First-principles data

With PET-OMat-S (machine-learned potential), we obtain for CdNiTe₂ in R-3m a bulk elastic modulus of 56 GPa.
Calculations on Fe₇Si₄ in P-6m2 with DFT (r2SCAN) (remark: doubtful) yield a volume per atom of 12.1 Å^3/atom.
With rev-vdW-DF2, we obtain for Ge₄SSe₃ in Pm a volume per atom of 22.9 Å^3/atom.
With DFT (r2SCAN), we obtain for GeO₄W in P2/c an enthalpy of formation of -1.87 eV/atom.
Calculations on CNbW in P4/nmm with DFT-PBEsol yield a density of states N(E) averaged over approximately EF ± 0.2 eV of 0.474 states/eV per atom.
Calculations on ReS₂Te₂Zr in P-6m2 with PBE+D3(BJ) yield a theoretical density of 7.466 g cm⁻³, a mean nearest-neighbour (NN) spacing of 2.632 Å, a unit cell dimension a of 3.528 Å, a lattice parameter c of 12.31 Å and a Zr-site bond length averaged over the 6 nearest neighbours of 2.575 Å.
With PET-OMat-S (machine-learned potential), we obtain for BrClK₂ in R-3m (under biaxial strain of +2.25% in the (0001) plane, other dimensions fixed) (remark: without LO-TO splitting) a highest phonon wavenumber at q = 0 (without LO–TO splitting) of 131 cm⁻¹.
With DFT-PBEsol, we obtain for Co₂NiSi₆ in I4/mmm (under biaxial strain of +1.6% in the (110) plane, other dimensions fixed) a density of states N(E) averaged over approximately EF ± 0.2 eV of 0.279 states/eV per atom.
With DFT-PBE, we obtain for Al₉BaFe₂ in P6/mmm (-1% (0001) biaxial strain) a strain energy of 1.747 meV/atom and a mean in-plane stress (negative in compression) of -1.574 GPa.
In the lab, unstrained Cu2ZnSnSe4 (I-42m) shows a volume of 22.93 Å³/atom (diffraction). Calculations on stannite copper zinc tin selenide (-0.75% (100) biaxial strain) with PBE+D3 yield a volume per atom of 23.2 Å^3/atom.
Experimentally, Sb2Te3 (R-3m) at ambient pressure has a band gap of 0.3 eV (300 K). With DFT-PBE, we obtain for diantimony tritelluride in R-3m (at 4 GPa) a theoretical energy band gap of 0.00 eV.
Calculations on Cd₄S₃Se₃Zn₂ in P3m1 with DFT (r2SCAN) yield an enthalpy of formation of -0.78 eV/atom.
Calculations on BaSrZr2O6 in Pmm2 with SevenNet-0 (machine-learned potential) yield a volume per atom of 15.1 Å^3/atom.
Calculations on Ge₂O₆TiZr in Pmm2 with DFT-PBE yield an enthalpy of formation of -2.21 eV/atom.
With DFT-PBEsol, we obtain for Hf₂SeTe₇W₂ in P3m1 a theoretical energy band gap of 0.00 eV.
Calculations on CCrHfSi in R3m with PET-OMat-S (machine-learned potential) yield a Voigt–Reuss–Hill shear modulus of 50.68 GPa, an isotropic Young's modulus in the Voigt–Reuss–Hill (VRH) scheme of 137.6 GPa, a C11 of 236.0 GPa, a C12 of 108.8 GPa, a C13 of 123.2 GPa and a C33 of 274.4 GPa.
With MACE-MPA-0 (machine-learned potential), we obtain for AlSr₂TaTe₆ in C2/m a lowest zone-centre optic mode frequency (negative when imaginary) of -43.58 cm⁻¹.
Calculations on HfN₂W in P-6m2 (-0.8% axial strain in the [0001] direction) with PET-MAD-S 1.6 (machine-learned potential) yield a volume per atom of 10.6 Å^3/atom.
With DFT-PBE, we obtain for AlCSiV in R3m a volume per atom of 12.0 Å^3/atom.
Calculations on As₅Ga₄In in Imm2 with GFN1-xTB (tight binding) yield a lowest zone-centre optic mode frequency (negative when imaginary) of 35.47 cm⁻¹.
As measured, FePt3 (isoferroplatinum, Pm-3m) has a density of 18.41 g/cm³ (calculated from X-ray cell). With DFT-PBEsol, we obtain for FePt₃ in P4/mmm a unit cell dimension a of 3.865 Å, a lattice parameter c of 3.822 Å, a theoretical density of 18.64 g cm⁻³, a mean nearest-neighbour (NN) spacing of 2.718 Å, a smallest first-neighbour distance of iron of 2.718 Å and a longest Fe bond length in the first coordination shell of 2.733 Å.
Calculations on WPCl in P-6m2 with PET-OMat-S (machine-learned potential) (remark: doubtful: it includes the strain energy of another functional's geometry) yield an enthalpy of formation of 0.02 eV/atom.
Calculations on GaInSeTe in P-6m2 with r2SCAN+D3(BJ) yield an orientationally averaged effective hole mass (harmonic average) of 0.211 m₀.
With DFT (r2SCAN), we obtain for N₅NbTi₄ in I4/m (-1.5% (001) biaxial strain) a volume per atom of 9.6 Å^3/atom.
Calculations on ScH2F in P4/mmm with DFT (r2SCAN) yield an electron effective mass of 0.94 m₀.
Experiment gives YbTe (Fm-3m) a zone-centre TO phonon of 98 cm⁻¹ (IR). With RPBE, we obtain for ytterbium(II) telluride in Fm-3m (remark: without LO-TO splitting) a highest phonon wavenumber at q = 0 (without LO–TO splitting) of 107 cm⁻¹.
With DFT-PBEsol, we obtain for LiS₃Sb in R3c a theoretical energy band gap of 0.52 eV.
With GW (G0W0 from PBE), we obtain for Al₂GaO₆Sc in R3 a theoretical Eg (direct) of 6.534 eV.
Calculations on FeNiPdPt in R3m (-2% (10-10) biaxial strain) with PET-OMat-S (machine-learned potential) yield a strain energy of 10.49 meV/atom and a mean in-plane stress (negative in compression) of -6.306 GPa.
With DFT-PBEsol, we obtain for Ga₂S₂Te in I4₁md (-1.2% (001) biaxial strain) a lattice strain perpendicular to the (001) planes of 0.645 %.
Calculations on W2CoNi in Fm-3m (at 6 GPa) with EAM (force field) yield a volume per atom of 13.4 Å^3/atom.
Calculations on a sheet of Ge2MoCrTe6 with DFT-PBE yield a largest atomic spin magnetic moment of 3.135 μB.